Relaxed structures from a DFT study of Ag on C's site in Si2CN4 (Aea2)

They can include metastable forms and reference structures, such as a clean host or a free molecule. Learned potentials proposed many of the starting structures, and made any amorphous part.

A periodic cell (AgC11N48Si24, charge -3), relaxed in r2SCAN with forces of up to 0.19 eV/Å left:
84
Lattice="10.9346 0 0 5.4673 -6.963 -7.2743 5.4673 6.963 -7.2743" pbc="T T T"
C 16.359 0.015 -14.35
Ag 11.013 -0.366 -13.608
N 19.231 -1.23 -12.089
N 14.043 -1.03 -11.976
C 19.082 -0.04 -11.959
C 13.715 0.128 -11.895
N 18.882 1.139 -11.765
N 13.461 1.298 -11.726
Si 11.462 2.9 -9.762
Si 7.64 -4.12 -9.683
Si 13.119 -4.088 -9.75
Si 10.366 -2.817 -9.695
Si 15.877 -2.832 -9.696
Si 16.953 2.812 -9.739
Si 8.714 4.152 -9.734
Si 14.251 4.185 -9.653
C 10.908 0.048 -9.59
N 11.097 1.243 -9.62
N 16.48 1.197 -9.618
N 10.717 -1.145 -9.502
C 16.37 0 -9.547
N 16.243 -1.193 -9.439
N 14.352 -3.164 -8.965
N 7.55 3.112 -9.014
N 12.973 3.224 -8.967
N 10.23 3.807 -8.965
N 17.082 -3.775 -8.932
N 11.629 -3.729 -8.932
N 8.862 -3.151 -8.912
N 15.763 3.765 -8.918
Si 7.725 2.624 -7.35
Si 11.496 -4.127 -7.271
Si 14.221 -2.811 -7.282
N 8.651 1.17 -7.35
Si 13.082 2.788 -7.306
Si 10.352 4.146 -7.291
Si 5.857 -4.177 -7.184
Si 8.719 -2.826 -7.238
Si 16.043 3.713 -7.182
N 13.524 -1.264 -7.103
C 13.414 -0.068 -7.142
C 8.513 -0.013 -7.145
N 13.233 1.123 -7.14
N 10.715 5.787 -7.059
N 11.061 -5.753 -7.04
N 8.412 -1.191 -6.893
N 6.157 2.313 -6.751
N 5.052 -5.469 -6.707
N 15.774 -2.789 -6.578
N 8.845 3.755 -6.557
N 7.5 -3.759 -6.518
N 13.027 -3.84 -6.535
N 10.269 -3.171 -6.518
N 11.603 3.235 -6.53
N 14.391 3.557 -6.537
N 5.954 4.624 -6.074
Si 6.041 3.101 -5.038
Si 13.193 -4.181 -4.862
Si 4.925 -2.582 -4.879
Si 11.436 2.877 -4.85
Si 14.221 4.088 -4.896
Si 8.712 4.253 -4.908
Si 7.639 -4.047 -4.848
Si 10.432 -2.794 -4.849
N 10.839 -1.163 -4.61
C 10.936 0.04 -4.641
N 11.034 1.241 -4.621
N 5.075 -0.965 -4.421
C 5.449 0.21 -4.446
N 5.795 1.356 -4.375
N 11.662 -3.752 -4.129
N 6.173 -3.541 -4.101
N 3.442 -3.16 -4.133
N 8.921 -3.116 -4.077
N 12.944 3.204 -4.098
N 7.505 3.361 -4.106
N 10.221 3.839 -4.121
N 4.681 3.68 -4.014
N 8.018 1.226 -2.291
N 2.805 -1.202 -2.151
C 2.707 0.003 -2.206
C 8.239 0.047 -2.203
N 2.617 1.206 -2.218
N 8.436 -1.143 -2.09

A periodic cell (AgC11N48Si24, charge +1, atomic moments summing to 1.4 μB), relaxed in r2SCAN with forces of up to 0.15 eV/Å left:
84
Lattice="10.9346 0 0 5.4673 -6.963 -7.2743 5.4673 6.963 -7.2743" pbc="T T T"
C 16.367 0.018 -14.312
Ag 10.831 -0.371 -13.04
N 19.65 -1.097 -12.013
C 13.702 0.036 -11.891
C 19.166 0.023 -11.918
N 13.5 1.226 -11.913
N 13.887 -1.153 -11.81
N 18.766 1.147 -11.797
Si 7.679 -4.099 -9.718
Si 13.137 -4.147 -9.695
Si 10.414 -2.819 -9.703
Si 15.853 -2.821 -9.709
Si 11.4 2.829 -9.726
Si 16.915 2.8 -9.738
Si 14.135 4.146 -9.727
Si 8.686 4.177 -9.726
N 10.868 -1.199 -9.532
C 10.921 0.007 -9.521
C 16.404 -0.013 -9.469
N 10.972 1.212 -9.474
N 16.244 -1.206 -9.425
N 16.573 1.179 -9.447
N 11.614 -3.801 -8.953
N 17.081 -3.792 -8.965
N 8.885 -3.116 -8.963
N 7.481 3.194 -8.974
N 12.92 3.17 -8.984
N 15.641 3.709 -9.01
N 10.204 3.823 -8.972
N 14.347 -3.183 -8.948
Si 15.782 4.008 -7.366
Si 11.438 -4.145 -7.275
Si 6.004 -4.017 -7.277
Si 8.756 -2.76 -7.289
Si 14.151 -2.811 -7.284
Si 13.068 2.797 -7.312
Si 7.708 2.855 -7.313
Si 10.39 4.173 -7.294
C 13.588 -0.014 -7.062
N 13.481 1.187 -7.054
N 10.983 -5.744 -6.994
N 13.693 -1.213 -7.009
N 8.421 -1.133 -7.016
C 8.197 0.047 -7.045
N 7.961 1.229 -7.008
N 10.819 5.778 -7.013
N 5.573 -5.623 -6.745
N 6.127 4.891 -6.729
N 14.305 3.767 -6.564
N 12.978 -3.844 -6.542
N 7.517 -3.705 -6.538
N 10.259 -3.123 -6.535
N 15.691 -3.077 -6.542
N 6.182 3.211 -6.488
N 11.581 3.171 -6.543
N 8.885 3.818 -6.528
Si 13.081 -4.153 -4.859
Si 7.65 -4.108 -4.871
Si 10.376 -2.765 -4.855
Si 11.462 2.852 -4.857
Si 8.726 4.177 -4.851
Si 14.227 4.155 -4.881
Si 4.893 -2.811 -4.848
Si 6.01 2.795 -4.791
N 5.666 1.167 -4.689
N 10.732 -1.147 -4.556
C 5.446 -0.015 -4.618
C 10.964 0.035 -4.585
N 5.226 -1.192 -4.504
N 11.208 1.215 -4.548
N 6.121 -3.786 -4.13
N 11.58 -3.759 -4.121
N 3.388 -3.22 -4.116
N 8.842 -3.118 -4.129
N 7.513 3.205 -4.09
N 12.957 3.31 -4.106
N 4.765 3.729 -4.091
N 10.23 3.789 -4.107
C 2.73 0.042 -2.266
N 2.825 -1.159 -2.247
C 8.205 -0.01 -2.164
N 2.646 1.247 -2.244
N 8.025 1.18 -2.208
N 8.395 -1.199 -2.051

A periodic cell (AgC11N48Si24, charge +3, atomic moments summing to 1.5 μB), relaxed in r2SCAN with forces of up to 0.12 eV/Å left:
84
Lattice="10.9346 0 0 5.4673 -6.963 -7.2743 5.4673 6.963 -7.2743" pbc="T T T"
C 16.378 0.038 -14.282
N 12.856 1.237 -12.757
C 13.327 0.082 -12.351
N 19.35 -1.184 -12.022
N 13.772 -0.951 -12.01
C 19.169 0.002 -11.919
N 19.013 1.189 -11.772
Si 13.12 -4.167 -9.681
Si 7.712 -4.09 -9.703
Si 10.417 -2.789 -9.7
Si 16.924 2.742 -9.695
Si 11.376 2.842 -9.694
Si 14.115 4.08 -9.677
Si 8.684 4.177 -9.713
Si 15.881 -2.876 -9.636
N 10.899 -1.184 -9.523
C 10.899 0.022 -9.548
N 10.915 1.23 -9.544
C 16.467 -0.082 -9.357
N 16.598 1.121 -9.356
N 16.337 -1.283 -9.291
N 15.651 3.696 -8.953
N 17.096 -3.949 -8.916
N 11.599 -3.804 -8.943
N 14.36 -3.248 -8.927
N 8.881 -3.073 -8.945
N 12.901 3.106 -8.931
N 7.475 3.221 -8.931
N 10.192 3.859 -8.938
Ag 6.735 6.341 -7.774
Si 11.414 -4.138 -7.258
Si 14.168 -2.92 -7.258
Si 8.827 -2.588 -7.3
Si 12.98 2.673 -7.265
Si 7.734 2.917 -7.275
Si 15.657 3.907 -7.298
Si 10.409 4.216 -7.262
Si 6.121 -4.042 -7.21
N 8.709 -0.917 -7.154
N 10.887 -5.72 -6.956
N 13.873 -1.29 -6.956
C 13.585 -0.122 -7.012
C 8.325 0.205 -7.02
N 13.304 1.052 -7.009
N 10.908 5.793 -6.989
N 7.959 1.344 -6.821
N 6.53 -5.751 -6.575
N 12.948 -3.876 -6.517
N 7.492 -3.311 -6.499
N 15.67 -3.343 -6.499
N 10.266 -3.089 -6.502
N 11.503 3.12 -6.505
N 6.179 3.346 -6.474
N 14.228 3.621 -6.504
N 8.847 3.979 -6.51
N 5.875 4.899 -6.456
Si 7.583 -3.884 -4.909
Si 4.868 -2.796 -4.865
Si 14.14 4.131 -4.851
Si 13.118 -4.183 -4.835
Si 10.415 -2.817 -4.811
Si 5.984 2.842 -4.764
Si 11.394 2.817 -4.814
Si 8.722 4.212 -4.816
N 5.223 -1.151 -4.724
C 5.452 0.027 -4.748
N 5.682 1.213 -4.748
C 10.858 0.006 -4.495
N 11.024 1.203 -4.466
N 10.686 -1.191 -4.437
N 11.605 -3.826 -4.079
N 6.123 -3.679 -4.071
N 8.905 -3.312 -4.058
N 3.37 -3.14 -4.103
N 12.902 3.237 -4.075
N 7.478 3.314 -4.062
N 4.716 3.75 -4.084
N 10.212 3.864 -4.069
N 2.873 1.27 -2.365
C 2.831 0.072 -2.315
N 7.982 1.139 -2.304
C 8.152 -0.053 -2.248
N 8.329 -1.248 -2.148
N 2.73 -1.145 -2.137

A periodic cell (AgC11N48Si24, charge -2, atomic moments summing to 0.7 μB), relaxed in r2SCAN with forces of up to 0.17 eV/Å left:
84
Lattice="10.9346 0 0 5.4673 -6.963 -7.2743 5.4673 6.963 -7.2743" pbc="T T T"
C 16.406 -0.001 -14.36
Ag 10.918 -0.002 -13.455
C 18.994 -0.074 -11.775
C 13.815 0.072 -11.793
N 13.791 1.278 -11.772
N 19.023 -1.279 -11.732
N 13.874 -1.139 -11.716
N 18.935 1.139 -11.722
Si 7.753 -4.055 -9.757
Si 10.474 -2.827 -9.784
Si 11.396 2.827 -9.782
Si 14.117 4.059 -9.754
Si 13.165 -4.194 -9.742
Si 15.907 -2.835 -9.693
N 10.987 -1.207 -9.652
C 10.935 0 -9.676
N 10.883 1.208 -9.662
Si 16.897 2.838 -9.69
Si 8.705 4.196 -9.742
N 16.201 -1.189 -9.372
C 16.404 0.001 -9.405
N 16.608 1.192 -9.364
N 11.665 -3.803 -8.968
N 17.159 -3.771 -8.951
N 14.393 -3.263 -8.97
N 8.962 -3.06 -8.991
N 12.908 3.062 -8.992
N 7.476 3.271 -8.97
N 10.205 3.802 -8.968
N 15.644 3.772 -8.95
Si 11.476 -4.164 -7.291
Si 14.196 -2.944 -7.293
Si 8.922 -2.556 -7.345
N 9.002 -0.865 -7.308
N 12.849 0.857 -7.334
Si 12.952 2.55 -7.344
Si 7.672 2.95 -7.293
Si 10.398 4.162 -7.292
Si 6.207 -3.913 -7.225
C 13.292 -0.25 -7.179
C 8.573 0.25 -7.173
Si 15.654 3.913 -7.22
N 10.954 -5.758 -7.056
N 10.922 5.757 -7.062
N 13.685 -1.371 -6.98
N 8.195 1.378 -6.993
N 15.72 -3.14 -6.564
N 6.15 3.142 -6.565
N 13.019 -3.966 -6.537
N 7.595 -3.159 -6.529
N 10.345 -3.118 -6.538
N 11.528 3.116 -6.538
N 14.284 3.123 -6.52
N 8.852 3.971 -6.538
N 6.463 -5.273 -6.263
N 15.363 5.273 -6.282
Si 7.54 -4.218 -5.081
Si 14.333 4.224 -5.09
Si 4.888 -2.798 -4.88
Si 6.046 2.803 -4.882
Si 13.11 -4.225 -4.829
Si 10.357 -2.83 -4.83
Si 11.514 2.828 -4.831
Si 8.761 4.223 -4.831
C 5.47 0.002 -4.65
N 5.087 -1.14 -4.625
C 10.935 -0.001 -4.562
N 5.852 1.143 -4.616
N 10.771 -1.198 -4.53
N 11.097 1.197 -4.527
N 11.591 -3.814 -4.102
N 6.148 -3.662 -4.117
N 3.38 -3.201 -4.129
N 8.836 -3.196 -4.146
N 7.556 3.203 -4.129
N 13.033 3.197 -4.148
N 4.787 3.664 -4.117
N 10.279 3.812 -4.104
N 8.197 -1.279 -2.168
N 2.899 -1.125 -2.247
C 8.127 -0.078 -2.235
C 2.81 0.083 -2.231
N 8.045 1.13 -2.246
N 2.733 1.284 -2.158

A periodic cell (AgC11N48Si24, atomic moments summing to 0.7 μB), relaxed in r2SCAN with forces of up to 0.16 eV/Å left:
84
Lattice="10.9346 0 0 5.4673 -6.963 -7.2743 5.4673 6.963 -7.2743" pbc="T T T"
C 16.394 -0.034 -14.332
Ag 11.411 0.134 -14.069
N 19.294 -1.285 -12.02
C 19.133 -0.093 -11.942
N 13.864 -1.097 -11.809
C 13.776 0.115 -11.777
N 18.988 1.099 -11.819
N 13.704 1.318 -11.68
Si 10.447 -2.817 -9.771
Si 13.111 -4.223 -9.735
Si 15.823 -2.874 -9.683
N 10.971 -1.21 -9.69
Si 16.926 2.692 -9.724
Si 11.368 2.838 -9.741
Si 14.13 4.049 -9.744
Si 8.653 4.175 -9.709
Si 7.692 -4.096 -9.649
C 10.956 -0.003 -9.636
N 10.946 1.202 -9.547
C 16.431 -0.095 -9.402
N 16.816 1.045 -9.388
N 16.067 -1.241 -9.338
N 11.606 -3.832 -8.971
N 8.918 -3.048 -8.988
N 12.87 3.151 -8.959
N 15.592 3.486 -8.986
N 17.101 -3.745 -8.898
N 14.338 -3.317 -8.943
N 7.438 3.234 -8.944
N 10.158 3.791 -8.945
Si 11.443 -4.197 -7.29
Si 14.116 -2.905 -7.292
Si 8.937 -2.519 -7.339
N 9.092 -0.837 -7.298
Si 12.971 2.688 -7.31
Si 7.652 2.906 -7.274
Si 15.715 3.815 -7.329
Si 10.36 4.148 -7.271
Si 6.147 -3.703 -7.185
N 16.024 5.495 -7.247
N 13.524 -1.344 -7.084
C 13.416 -0.147 -7.138
C 8.574 0.24 -7.141
N 13.277 1.047 -7.144
N 10.952 -5.793 -7.039
N 10.907 5.723 -7.016
N 8.098 1.324 -6.93
N 12.987 -3.963 -6.541
N 10.308 -3.164 -6.528
N 7.573 -3.048 -6.496
N 15.647 -3.044 -6.521
N 6.112 3.114 -6.533
N 11.501 3.089 -6.509
N 14.257 3.514 -6.517
N 8.817 3.933 -6.522
N 6.517 -5.09 -6.246
Si 7.551 -4.125 -5.007
Si 6.009 2.79 -4.852
Si 14.15 4.025 -4.878
Si 13.095 -4.253 -4.85
Si 10.371 -2.873 -4.827
Si 4.824 -2.77 -4.818
Si 11.404 2.755 -4.816
Si 8.709 4.237 -4.825
C 5.396 0.012 -4.562
N 5.76 1.157 -4.574
N 10.872 -1.274 -4.503
N 5.026 -1.131 -4.487
C 10.942 -0.07 -4.541
N 11.021 1.138 -4.51
N 11.563 -3.923 -4.121
N 6.106 -3.654 -4.092
N 3.325 -3.218 -4.098
N 8.821 -3.151 -4.143
N 12.928 3.132 -4.066
N 7.493 3.236 -4.107
N 4.738 3.696 -4.139
N 10.215 3.774 -4.09
N 7.967 1.087 -2.302
N 2.825 -1.147 -2.19
C 8.206 -0.093 -2.206
C 2.748 0.056 -2.163
N 8.456 -1.268 -2.055
N 2.676 1.261 -2.066

A periodic cell (AgC11N48Si24, atomic moments summing to 2.1 μB), relaxed in r2SCAN with forces of up to 0.16 eV/Å left:
84
Lattice="10.9346 0 0 5.4673 -6.963 -7.2743 5.4673 6.963 -7.2743" pbc="T T T"
C 16.388 -0.036 -14.325
Ag 11.699 0.074 -14.269
N 19.284 -1.282 -12.036
C 19.136 -0.09 -11.944
N 13.83 -1.105 -11.794
N 19.002 1.103 -11.808
C 13.74 0.107 -11.727
N 13.654 1.305 -11.6
Si 10.442 -2.816 -9.764
Si 13.102 -4.233 -9.734
Si 15.812 -2.871 -9.679
N 10.971 -1.213 -9.673
Si 16.927 2.692 -9.72
Si 11.368 2.833 -9.743
Si 14.126 4.037 -9.744
Si 8.659 4.175 -9.709
Si 7.688 -4.084 -9.647
C 10.951 -0.004 -9.628
N 10.936 1.2 -9.546
C 16.42 -0.091 -9.396
N 16.825 1.044 -9.379
N 16.035 -1.232 -9.336
N 11.598 -3.837 -8.968
N 8.913 -3.042 -8.979
N 12.869 3.14 -8.955
N 15.595 3.493 -8.984
N 17.099 -3.732 -8.898
N 14.332 -3.331 -8.941
N 7.438 3.243 -8.943
N 10.163 3.791 -8.942
Si 11.429 -4.2 -7.287
Si 14.112 -2.92 -7.29
Si 8.925 -2.499 -7.331
N 9.101 -0.816 -7.311
Si 12.976 2.681 -7.305
Si 7.65 2.917 -7.273
Si 15.713 3.834 -7.327
Si 10.363 4.147 -7.266
N 16.022 5.525 -7.255
Si 6.157 -3.702 -7.182
N 13.531 -1.352 -7.088
C 13.423 -0.154 -7.133
C 8.573 0.255 -7.14
N 13.288 1.041 -7.127
N 10.926 -5.794 -7.033
N 10.919 5.72 -7.01
N 8.088 1.335 -6.918
N 12.973 -3.968 -6.538
N 10.296 -3.16 -6.527
N 15.64 -3.082 -6.519
N 7.551 -2.986 -6.476
N 6.113 3.143 -6.527
N 11.501 3.081 -6.508
N 14.257 3.523 -6.515
N 8.816 3.943 -6.519
N 6.634 -5.092 -6.306
Si 7.547 -4.136 -5.005
Si 14.144 4.028 -4.875
Si 13.095 -4.255 -4.846
Si 10.368 -2.875 -4.825
Si 4.823 -2.779 -4.823
Si 6.002 2.793 -4.85
Si 11.4 2.756 -4.814
Si 8.704 4.238 -4.818
C 5.385 0.01 -4.591
N 5.749 1.157 -4.597
N 10.86 -1.273 -4.5
N 5.011 -1.131 -4.524
C 10.937 -0.069 -4.532
N 11.024 1.138 -4.492
N 11.563 -3.924 -4.118
N 6.102 -3.661 -4.095
N 3.322 -3.216 -4.097
N 8.823 -3.17 -4.142
N 12.922 3.136 -4.063
N 7.491 3.224 -4.108
N 4.732 3.699 -4.133
N 10.213 3.778 -4.087
N 7.945 1.074 -2.297
N 2.839 -1.142 -2.195
C 8.195 -0.104 -2.207
C 2.754 0.062 -2.174
N 8.455 -1.278 -2.062
N 2.666 1.266 -2.073

A periodic cell (AgC11N48Si24, charge +2, atomic moments summing to 0.7 μB), relaxed in r2SCAN with forces of up to 0.22 eV/Å left:
84
Lattice="10.9346 0 0 5.4673 -6.963 -7.2743 5.4673 6.963 -7.2743" pbc="T T T"
C 16.38 0.026 -14.286
N 12.918 1.274 -12.783
C 13.376 0.117 -12.388
N 19.377 -1.181 -12.019
N 13.789 -0.927 -12.026
C 19.179 0.001 -11.915
N 19.003 1.187 -11.763
Si 13.108 -4.167 -9.686
Si 7.71 -4.095 -9.716
Si 10.402 -2.82 -9.709
Si 11.362 2.824 -9.7
Si 16.907 2.76 -9.678
Si 14.106 4.073 -9.661
Si 8.67 4.2 -9.702
Si 15.872 -2.873 -9.634
N 10.891 -1.207 -9.564
C 10.892 -0.001 -9.566
N 10.908 1.208 -9.538
C 16.457 -0.075 -9.365
N 16.598 1.125 -9.373
N 16.318 -1.276 -9.294
N 17.093 -3.938 -8.927
N 11.595 -3.806 -8.929
N 14.352 -3.257 -8.926
N 8.875 -3.086 -8.931
N 12.882 3.095 -8.932
N 7.462 3.237 -8.93
N 15.626 3.684 -8.943
N 10.179 3.837 -8.937
Ag 6.751 6.325 -7.656
Si 14.175 -2.931 -7.255
Si 8.823 -2.58 -7.295
Si 12.977 2.674 -7.263
Si 7.697 2.928 -7.268
Si 15.674 3.97 -7.282
Si 10.387 4.206 -7.264
Si 11.414 -4.144 -7.248
Si 6.138 -4.039 -7.221
N 8.791 -0.903 -7.192
C 8.394 0.218 -7.054
N 10.899 -5.732 -6.958
N 13.865 -1.298 -6.962
C 13.573 -0.131 -7.015
N 13.287 1.042 -7.011
N 10.907 5.782 -6.994
N 8.026 1.351 -6.856
N 6.648 -5.709 -6.672
N 12.95 -3.881 -6.509
N 15.676 -3.356 -6.498
N 7.467 -3.244 -6.477
N 10.256 -3.107 -6.493
N 11.488 3.114 -6.512
N 6.16 3.272 -6.476
N 14.216 3.626 -6.519
N 8.83 3.982 -6.507
N 5.832 4.916 -6.415
Si 7.583 -3.885 -4.907
Si 4.856 -2.804 -4.861
Si 14.152 4.125 -4.864
Si 13.109 -4.184 -4.824
Si 10.406 -2.815 -4.805
Si 5.98 2.834 -4.782
Si 11.381 2.83 -4.817
Si 8.703 4.236 -4.819
N 5.232 -1.171 -4.702
C 5.481 0.007 -4.705
N 5.745 1.182 -4.68
C 10.855 0.014 -4.497
N 11.025 1.21 -4.464
N 10.678 -1.183 -4.449
N 11.592 -3.824 -4.072
N 6.113 -3.697 -4.078
N 3.357 -3.141 -4.093
N 7.465 3.338 -4.055
N 12.876 3.279 -4.08
N 4.683 3.668 -4.063
N 10.194 3.866 -4.066
N 8.899 -3.303 -4.046
N 2.881 1.279 -2.439
C 2.832 0.085 -2.315
N 7.98 1.14 -2.303
C 8.142 -0.055 -2.244
N 8.306 -1.251 -2.143
N 2.763 -1.125 -2.109

A periodic cell (AgC11N48Si24, charge +1, atomic moments summing to 1.4 μB), relaxed in r2SCAN with forces of up to 0.32 eV/Å left:
84
Lattice="10.9346 0 0 5.4673 -6.963 -7.2743 5.4673 6.963 -7.2743" pbc="T T T"
C 16.368 0.048 -14.297
N 19.506 -1.105 -12.036
C 13.674 0.052 -11.869
C 19.217 0.061 -11.945
N 13.481 1.241 -11.895
N 13.878 -1.133 -11.795
N 18.952 1.231 -11.805
Si 7.69 -4.041 -9.764
Si 13.127 -4.129 -9.698
Si 10.399 -2.796 -9.714
Si 15.85 -2.802 -9.724
Si 11.378 2.843 -9.714
Si 16.91 2.819 -9.721
Si 8.682 4.234 -9.713
Si 14.119 4.16 -9.703
N 10.82 -1.169 -9.543
N 16.238 -1.182 -9.457
C 10.886 0.034 -9.506
C 16.409 0.009 -9.453
N 10.946 1.238 -9.411
N 16.585 1.202 -9.378
N 11.61 -3.763 -8.953
N 17.103 -3.756 -8.984
N 14.356 -3.182 -8.952
N 12.904 3.172 -8.975
N 7.472 3.255 -8.965
N 15.649 3.756 -8.986
N 10.195 3.875 -8.965
N 8.883 -3.112 -8.947
Ag 6.723 6.364 -7.511
Si 6.018 -4.062 -7.3
Si 11.435 -4.108 -7.277
Si 8.739 -2.763 -7.276
Si 14.172 -2.832 -7.283
Si 7.724 2.845 -7.321
Si 13.024 2.773 -7.308
Si 15.734 3.974 -7.316
Si 10.369 4.211 -7.282
N 5.925 -5.791 -7.236
C 8.23 0.047 -7.053
C 13.6 -0.03 -7.052
N 10.991 -5.714 -7.003
N 13.821 -1.212 -6.994
N 8.359 -1.145 -6.993
N 8.099 1.245 -7.047
N 13.389 1.156 -7.048
N 10.8 5.809 -6.98
N 11.535 3.174 -6.553
N 14.259 3.725 -6.555
N 12.96 -3.801 -6.529
N 7.506 -3.708 -6.517
N 15.686 -3.198 -6.531
N 10.244 -3.108 -6.522
N 6.175 3.15 -6.516
N 8.84 3.882 -6.538
N 5.953 4.807 -6.42
Si 4.891 -2.812 -4.856
Si 11.434 2.865 -4.864
Si 14.208 4.189 -4.891
Si 7.631 -4.099 -4.842
Si 13.099 -4.119 -4.846
Si 10.369 -2.76 -4.84
Si 5.992 2.806 -4.797
Si 8.7 4.203 -4.846
N 5.704 1.164 -4.667
N 5.287 -1.201 -4.571
C 5.49 -0.019 -4.64
C 10.953 0.043 -4.569
N 10.741 -1.144 -4.53
N 11.183 1.227 -4.535
N 6.095 -3.79 -4.117
N 11.574 -3.764 -4.11
N 3.361 -3.102 -4.11
N 8.838 -3.113 -4.106
N 7.489 3.235 -4.09
N 12.92 3.352 -4.129
N 4.719 3.692 -4.079
N 10.203 3.796 -4.113
N 2.754 1.29 -2.476
C 2.774 0.103 -2.305
C 8.182 0.006 -2.161
N 8.017 1.197 -2.209
N 2.765 -1.102 -2.051
N 8.353 -1.186 -2.048

A periodic cell (AgC11N48Si24, charge +1, atomic moments summing to 1.4 μB), relaxed in r2SCAN with forces of up to 0.12 eV/Å left:
84
Lattice="10.9346 0 0 5.4673 -6.963 -7.2743 5.4673 6.963 -7.2743" pbc="T T T"
C 16.383 0.003 -14.306
Ag 10.993 -0.385 -13.032
N 19.499 -1.133 -11.991
C 13.709 0.015 -11.873
C 19.151 0.025 -11.904
N 13.452 1.196 -11.869
N 13.943 -1.167 -11.821
N 18.874 1.188 -11.78
Si 7.674 -4.128 -9.706
Si 13.133 -4.144 -9.688
Si 10.398 -2.815 -9.695
Si 15.862 -2.848 -9.706
Si 11.398 2.833 -9.72
Si 16.918 2.772 -9.739
Si 14.142 4.14 -9.733
Si 8.679 4.17 -9.712
N 10.825 -1.192 -9.506
C 10.908 0.011 -9.499
C 16.424 -0.043 -9.481
N 10.994 1.213 -9.453
N 16.561 1.153 -9.452
N 16.298 -1.241 -9.444
N 11.609 -3.796 -8.95
N 8.873 -3.134 -8.956
N 7.485 3.16 -8.973
N 12.916 3.187 -8.982
N 15.643 3.687 -9.011
N 10.199 3.816 -8.965
N 17.073 -3.83 -8.95
N 14.349 -3.181 -8.945
Si 15.78 3.999 -7.369
Si 11.448 -4.152 -7.272
Si 5.984 -4.02 -7.259
Si 8.742 -2.792 -7.28
Si 14.15 -2.794 -7.284
Si 7.708 2.824 -7.309
Si 13.074 2.804 -7.314
Si 10.389 4.158 -7.288
C 13.591 0 -7.077
N 13.518 1.202 -7.065
N 11.038 -5.761 -6.988
N 8.382 -1.17 -6.99
N 13.661 -1.202 -7.032
C 8.17 0.012 -7.027
N 7.942 1.196 -6.997
N 10.795 5.767 -7.007
N 6.139 4.875 -6.757
N 5.484 -5.59 -6.673
N 14.307 3.772 -6.561
N 7.511 -3.752 -6.532
N 12.983 -3.828 -6.538
N 10.25 -3.152 -6.533
N 15.694 -3.034 -6.537
N 6.188 3.216 -6.484
N 11.586 3.161 -6.54
N 8.887 3.785 -6.524
Si 7.635 -4.132 -4.859
Si 13.101 -4.142 -4.856
Si 10.374 -2.799 -4.855
Si 11.467 2.816 -4.858
Si 14.203 4.15 -4.875
Si 4.894 -2.783 -4.835
Si 6 2.815 -4.784
Si 8.739 4.151 -4.849
N 5.628 1.192 -4.692
C 5.446 0.005 -4.6
C 10.961 -0.002 -4.595
N 11.211 1.177 -4.578
N 5.264 -1.176 -4.466
N 10.721 -1.181 -4.549
N 6.109 -3.785 -4.125
N 11.584 -3.786 -4.122
N 3.38 -3.172 -4.113
N 8.842 -3.153 -4.129
N 7.505 3.212 -4.082
N 12.963 3.254 -4.101
N 10.233 3.744 -4.099
N 4.761 3.765 -4.093
N 2.801 -1.181 -2.177
C 2.722 0.021 -2.222
C 8.215 -0.008 -2.177
N 2.653 1.226 -2.215
N 8.021 1.181 -2.206
N 8.421 -1.195 -2.082

A periodic cell (AgC11N48Si24, atomic moments summing to 0.7 μB), relaxed in r2SCAN with forces of up to 0.26 eV/Å left:
84
Lattice="10.9346 0 0 5.4673 -6.963 -7.2743 5.4673 6.963 -7.2743" pbc="T T T"
C 16.41 0.012 -14.341
N 13.866 -1.158 -11.852
N 19.307 -1.204 -11.89
C 13.701 0.037 -11.859
C 19.114 -0.014 -11.902
N 18.896 1.167 -11.855
N 13.556 1.234 -11.789
Si 7.679 -4.17 -9.686
Si 13.096 -4.133 -9.726
Si 15.874 -2.883 -9.688
Si 10.39 -2.778 -9.709
Si 16.968 2.739 -9.724
Si 11.478 2.863 -9.711
Si 8.722 4.121 -9.702
Si 14.246 4.148 -9.698
N 10.712 -1.142 -9.45
C 16.424 -0.08 -9.465
C 10.948 0.041 -9.475
N 16.679 1.095 -9.503
N 16.171 -1.254 -9.363
N 11.189 1.221 -9.434
N 8.889 -3.177 -8.957
N 15.71 3.633 -8.96
N 17.091 -3.843 -8.941
N 11.618 -3.73 -8.95
N 14.369 -3.299 -8.941
N 7.525 3.137 -8.948
N 12.969 3.287 -8.942
N 10.24 3.785 -8.947
Si 11.463 -4.123 -7.281
Si 8.721 -2.832 -7.28
Si 14.184 -2.807 -7.293
Si 7.714 2.78 -7.272
Si 13.154 2.847 -7.286
Si 15.945 4.01 -7.29
Si 10.405 4.152 -7.276
N 5.852 5.529 -7.323
Si 5.965 -4.149 -7.231
N 13.68 -1.196 -7.166
C 13.613 0.008 -7.148
N 13.535 1.211 -7.089
N 11.101 -5.757 -7.049
N 8.33 -1.215 -6.985
C 8.278 -0.012 -7.042
N 8.235 1.192 -7.032
N 10.796 5.778 -7.035
N 5.229 -5.532 -6.566
N 7.521 -3.809 -6.527
N 12.988 -3.796 -6.534
N 10.241 -3.172 -6.527
N 15.728 -3.02 -6.545
N 6.164 2.979 -6.52
N 11.641 3.195 -6.526
N 8.889 3.807 -6.524
N 14.399 3.784 -6.528
Si 13.133 -4.164 -4.864
Si 10.418 -2.809 -4.855
Si 11.482 2.825 -4.853
Si 14.218 4.137 -4.851
Si 8.746 4.178 -4.852
Si 7.663 -4.127 -4.844
Si 4.914 -2.791 -4.842
Si 6.008 2.79 -4.825
N 10.84 -1.194 -4.598
C 10.972 0.003 -4.62
N 11.102 1.201 -4.578
N 5.222 -1.17 -4.475
C 5.422 0.016 -4.491
N 5.62 1.203 -4.425
N 11.617 -3.802 -4.11
N 6.162 -3.721 -4.1
N 3.414 -3.217 -4.102
N 8.883 -3.11 -4.111
N 7.52 3.213 -4.112
N 12.998 3.166 -4.095
N 4.805 3.808 -4.113
N 10.259 3.784 -4.101
N 7.809 1.122 -2.339
N 2.866 -1.22 -2.2
C 2.727 -0.025 -2.193
C 8.223 0.004 -2.223
N 2.599 1.174 -2.142
N 8.697 -1.116 -2.014
Ag 10.006 0.047 -0.478
